| Compound | Symmetry | Case | Theory | Remark | Result | expt. |
|---|---|---|---|---|---|---|
| monoclinic ClNO | P2_1/c, #14 | at 4 GPa | rVV10 | - | longest N–neighbour distance in the first coordination sphere 1.124 angstrom; volumetric strain -18.46 % | - |
| trigonal F6MoSr | P312, #149 | - | PBEsol | without LO-TO splitting | highest phonon wavenumber at q = 0 (without LO–TO splitting) 608 cm⁻¹ | - |
| trigonal K2NaO9Ta3 | P-3m1, #164 | - | r2SCAN-L | doubtful | reciprocal of the direction-averaged inverse hole effective mass 1.600 m₀ | - |
| tetragonal ordered Mg0.5Cd0.25Zn0.25O | I-42m, #121 | - | HSE06 | - | Debye temperature from elastic constants 420.8 K | - |
| palmierite-type Ba3Nb2O8 | R-3m, #166 | (0001)-plane biaxial strain: -1.6% | PBEsol | without LO-TO splitting | highest phonon wavenumber at q = 0 (without LO–TO splitting) 850 cm⁻¹ | - |
| Sn2SiGeSe8 | P-1 | - | LDA | - | K0 38 GPa | - |
| FeInAl2 | I4/mmm | - | r2SCAN | doubtful | lowest ω_opt(Γ) (< 0 if imaginary) 106.7 cm⁻¹ | - |
| hexagonal AsNiTi | P6_3/mmc, #194 | fixed HfNiAs cell | MS-PBEl | - | DOS near EF (about ±0.2 eV) 0.698 states/eV per atom; spin polarization P close to the Fermi level 5.87 %; highest spin magnetic moment among all atomic sites 0.122 μ_B | - |
| NaLi2AgHfS4 | P-42m | - | r2SCAN | - | average volume per atom 24.5 Å³ per atom | - |
| trigonal C3HfTi2 | P-3m1, #164 | - | r2SCAN | - | ΔHf -0.81 eV atom⁻¹ | - |
| ScNiGa | P63/mmc | - | LDA | doubtful: it includes the strain energy of another functional's geometry | ΔHf -0.68 eV atom⁻¹ | - |
| Sc3NiCu2 | Cmmm | at 4 GPa | r2SCAN | without LO-TO splitting | highest phonon wavenumber at q = 0 (without LO–TO splitting) 255 cm⁻¹ | - |
| monoclinic SbTe5 | P2/m, #10 | (001)-plane biaxial strain: +3% | HSE06 | - | energy relative to the unstrained structure 7.639 meV atom⁻¹; average in-plane stress (tensile positive) 1.239 GPa | - |
| orthorhombic AlNOZn | Pca2_1, #29 | - | PBEsol | - | K0 170 GPa | - |
| tetragonal Cu2GeMgSe4 | I-42m, #121 | - | r2SCAN | - | average volume per atom 22.6 Å³ per atom | - |
| FePdP | P4/nmm | - | PBEsol | - | ΔHf -0.60 eV atom⁻¹ | - |
| orthorhombic Ba4N2Se | Cmcm, #63 | - | GW (G0W0 from r2SCAN) | - | calculated min. direct gap 0.520 eV | - |
| monoclinic BaCF | C2/m, #12 | (001)-plane biaxial strain: +2.4% | r2SCAN | - | ε(0) 8.9 | - |
| orthorhombic ordered CuSn0.5Si0.5O3 | Pmm2, #25 | shear strain of +0.75% between the [100] and [010] directions | HSE06 | not the ground state | net spin moment 0.20 μB/atom | - |
| monoclinic La3PSSe | C2, #5 | - | HSE06 | - | average volume per atom 26.9 Å³ per atom | - |
| rhombohedral CsLaTe2 | R3m, #160 | - | r2SCAN | - | ε(0) 11.7 | - |
| orthorhombic ordered Mg0.5Zn0.5S | Pmn2_1, #31 | - | PET-OMat-S+D3(BJ) (machine-learned potential) | - | average volume per atom 21.2 Å³ per atom | - |
| tetragonal Fe3Si2W | P4/mmm, #123 | - | HSE03 | - | DOS near EF (about ±0.4 eV) 0.300 states/eV per atom | - |
| cubic F6FeTa | Fm-3m, #225 | - | vdW-DF-cx | - | net spin moment 0.38 μB/atom | - |
| monoclinic F2NaO2 | C2/m, #12 | - | r2SCAN | - | ΔHf -1.07 eV atom⁻¹ | - |
| rhombohedral Ca4Se5Zn | R-3m, #166 | - | LDA | doubtful | effective mass of electrons 0.51 m₀ | - |
| BaMg3O4 | Cmmm | - | DD-r2SCANH | - | calculated min. direct gap 5.103 eV | - |
| trigonal S3SeSnTa | P3m1, #156 | - | revTPSS | - | DOS near EF (about ±0.2 eV) 0.443 states/eV per atom | - |
| HfGeN2O | I4mm | - | MACE-MPA-0 (machine-learned potential) | - | K0 136 GPa | - |
| MoP | P-6m2 | - | HSE06 | - | average volume per atom 14.1 Å³ per atom | volume = 14.35 Å³/atom (diffraction) |
| cubic H6K2Pd | Fm-3m, #225 | - | PET-OMAD-S (machine-learned potential) | - | ΔHf -0.29 eV atom⁻¹ | - |
| monoclinic ordered LaSe0.75S0.25At | Cm, #8 | - | rVV10 | - | lowest ω_opt(Γ) (< 0 if imaginary) 36.77 cm⁻¹ | - |